Simulation summary

According to DFT-LDA, NbCsO₃ (R3m, rhombohedral) has a mean atomic volume of 14.1 Å^3/atom. In the lab, NbCsO3 (P21/c) shows a volume of 18.67 Å³/atom (diffraction).
At the PET-OMAD-S (machine-learned potential) level, BaSrSeSO8 (P3m1) (-0.5% biaxial strain in the (10-10) plane) shows a mean atomic volume of 17.6 Å^3/atom.
At the r2SCAN+SOC level, Mo2NiB2 (Immm) shows a mean atomic volume of 10.2 Å^3/atom. In experiments on it, the volume is 10.23 Å³/atom (diffraction).
At the DFT (PBEsol) level, Pt₄CuIr (I422, tetragonal) shows a mean atomic volume of 15.0 Å^3/atom.
According to rev-vdW-DF2, Hg2SeTe (P3m1) (+1.5% uniaxial strain along [1-100]) has a mean atomic volume of 33.8 Å^3/atom.
According to optB86b-vdW, IrY₃Mg₃Si₂ (P6̄2m, hexagonal) has a mean atomic volume of 20.9 Å^3/atom.
At the DFT-LDA level, double perovskite TaScBa₂O₆ (Fm3̄m, cubic) shows a mean atomic volume of 13.5 Å^3/atom.
According to DFT (PBEsol), MgCaBa (I4mm, tetragonal) has a mean atomic volume of 39.6 Å^3/atom.
At the r2SCAN+rVV10 level, AlCaSiN₃ (P2₁, monoclinic) shows a mean atomic volume of 11.6 Å^3/atom.
At the DFT (r2SCAN) level, ZnSbTe (Pmn2₁, orthorhombic) shows a mean atomic volume of 26.7 Å^3/atom.
At the HSE12s level, Pt₅W (P6̄2m, hexagonal) (under 4.5 GPa pressure) shows a mean atomic volume of 14.8 Å^3/atom.
At the DFT (r2SCAN) level, Ac₄AsPH₄Br₂ (C2/m, monoclinic) shows a mean atomic volume of 22.9 Å^3/atom.
At the hybrid DFT (HSE06) level, Pt₅Ru (Cmmm, orthorhombic) shows a mean atomic volume of 14.8 Å^3/atom.
At the rVV10 level, ordered Mo₀.₅W₀.₅SSe (Cm, monoclinic) shows a mean atomic volume of 20.0 Å^3/atom.
According to vdW-DF3-opt1, C₅H₃ClN₂O₂ (P1, triclinic) (under 2 GPa pressure) has a mean atomic volume of 9.9 Å^3/atom. As measured, C5H3ClN2O2 (P1) at ambient pressure has a volume of 11.50 Å³/atom (100 K, diffraction).
At the DFT-LDA level, Bi₃AsS₂Se₄ (Cm, monoclinic) shows a mean atomic volume of 25.0 Å^3/atom.
At the DFT (PBEsol) level, SrCO₃ (R3m, rhombohedral) (uniaxially strained by +1% along [11̄00]) shows a mean atomic volume of 12.7 Å^3/atom. Measurements on unstrained SrCO3 (Pnma) find a volume of 12.95 Å³/atom (diffraction).
According to WC, ordered Mg₁.₅Cd₁.₅Zn₂Sn (I4/mmm, tetragonal) has a mean atomic volume of 19.4 Å^3/atom.
According to r2SCAN+rVV10, PtZrS₃Te (P3m1, trigonal) has a mean atomic volume of 22.7 Å^3/atom.
At the PET-MAD-S 1.6+D3(BJ) (machine-learned potential) level, Cs₃PS₄ (I4̄3m, cubic) shows a mean atomic volume of 35.1 Å^3/atom.
According to revTPSS, Na₂GeCl₄ (Cmmm, orthorhombic) has a mean atomic volume of 25.0 Å^3/atom.
At the DFT (PBEsol) level, Co₂LiSi (Fm3̄m, cubic) shows a mean atomic volume of 9.9 Å^3/atom.
According to hybrid DFT (HSE06), Zn₇Se₂S₄Te (Cm, monoclinic) has a mean atomic volume of 22.0 Å^3/atom.
At the DFT (r2SCAN) level, CuBOSe (Cc, monoclinic) (under 6 GPa pressure) shows a mean atomic volume of 12.1 Å^3/atom.
At the DFT (r2SCAN) level, Nb3B4 (Immm) shows a mean atomic volume of 10.5 Å^3/atom. When it is measured, the volume is 10.97 Å³/atom (diffraction).
According to DFT (PBEsol), ordered SrAuAs₀.₂₅P₀.₇₅ (Imm2, orthorhombic) has a mean atomic volume of 24.2 Å^3/atom.
At the SevenNet-l3i5+D3(BJ) (machine-learned potential) level, AuRb₂Cs₂I₂Cl (P2/m, monoclinic) shows a mean atomic volume of 46.8 Å^3/atom.
According to DFT (PBEsol), Sn₃InLa₆ (Pmm2, orthorhombic) has a mean atomic volume of 30.9 Å^3/atom.
At the DFT (r2SCAN) level, zircon-type VBiO₄ shows a mean atomic volume of 14.4 Å^3/atom. In experiments on VBiO4 (I41/amd), the volume is 14.63 Å³/atom (diffraction).
According to DFT (PBEsol), IrAg2CuAl4 (P3m1) (+0.8% uniaxial strain along [11-20]) has a mean atomic volume of 15.6 Å^3/atom.
At the WC level, NbLaCaBaO₆ (Cm, monoclinic) shows a mean atomic volume of 15.0 Å^3/atom.
At the DFT (PBEsol) level, AlSiCN (P3m1, trigonal) (under 8 GPa pressure) shows a mean atomic volume of 10.1 Å^3/atom.